Calculated properties

When a two-dimensional structure of SnSc<sub>2</sub>Te<sub>4</sub> is calculated with HSE06, the calculated direct gap E<sub>g</sub>,dir is 1.481 eV.
We ran HSE06 on monoclinic CuC<sub>5</sub>N<sub>3</sub>H<sub>4</sub>S [P2<sub>1</sub>] ((001) biaxial strain, ε = +1%) and found that its calculated direct gap E<sub>g</sub>,dir is 2.538 eV.
When hexagonal AlBNAs [P-6m2] is calculated with LDA, the calculated direct gap E<sub>g</sub>,dir is 0.569 eV.
We ran PBEsol on monoclinic ordered YTa<sub>0.5</sub>Nb<sub>0.5</sub>O<sub>4</sub> [P2] and found that its calculated direct gap E<sub>g</sub>,dir is 3.808 eV.
When rhombohedral ordered In<sub>1.5</sub>Ga<sub>0.5</sub>O<sub>3</sub> [R3] ((0001) biaxial strain, ε = -2.4%) is calculated with PBEsol, the calculated direct gap E<sub>g</sub>,dir is 1.574 eV.
When monoclinic Ga<sub>5</sub>AlAs<sub>6</sub> [Cm] ((001) biaxial strain, ε = +0.5%) is calculated with PBE, the calculated direct gap E<sub>g</sub>,dir is 0.282 eV.
We ran HSE06@PBE on rhombohedral YIn<sub>2</sub>AlO<sub>6</sub> [R3] and found that its calculated direct gap E<sub>g</sub>,dir is 3.965 eV.
When orthorhombic AuScTi<sub>2</sub>O<sub>6</sub> [Pmm2] is calculated with PBE, the calculated direct gap E<sub>g</sub>,dir is 1.892 eV.
We ran HSE06@PBE on B2NP [Pmm2] (at 1.5 GPa) and found that its calculated direct gap E<sub>g</sub>,dir is 2.181 eV.
We ran PBE on cubic Ag1 Cl6 Cs2 In1 [Fm-3m] (lattice fixed to that of Cs2AgInBr6) and found that its calculated direct gap E<sub>g</sub>,dir is 1.381 eV.
We ran GW (G₀W₀@PBE) on zinc oxide (ZnO) and found that its calculated direct gap E<sub>g</sub>,dir is 1.889 eV. As measured, it has a band gap of 3.37 eV (powder, 10 K, photoluminescence).
When orthorhombic AgLaI<sub>4</sub> [Pmc2<sub>1</sub>] (using the NaLaI<sub>4</sub> cell parameters) is calculated with HSE06@PBE, the calculated direct gap E<sub>g</sub>,dir is 3.221 eV.
We ran PBE+SOC on a two-dimensional structure of molybdenum disulfide (MoS<sub>2</sub>) (uniaxially strained by -2% along a shortest lattice vector) and found that its calculated direct gap E<sub>g</sub>,dir is 1.673 eV.
We ran LDA on SnGeSb4Te8 [C2/m] (-1% biaxial strain in the (100) plane) and found that its calculated direct gap E<sub>g</sub>,dir is 0.146 eV.
We ran GFN1-xTB (tight binding) on monoclinic ordered MoS<sub>0.25</sub>Se<sub>1.75</sub> [Cm] (P = 3 GPa) and found that its calculated direct gap E<sub>g</sub>,dir is 1.222 eV.
We ran PBE0@PBE on trigonal Mg<sub>3</sub>H<sub>4</sub>O<sub>5</sub> [P-3m1] and found that its calculated direct gap E<sub>g</sub>,dir is 6.785 eV.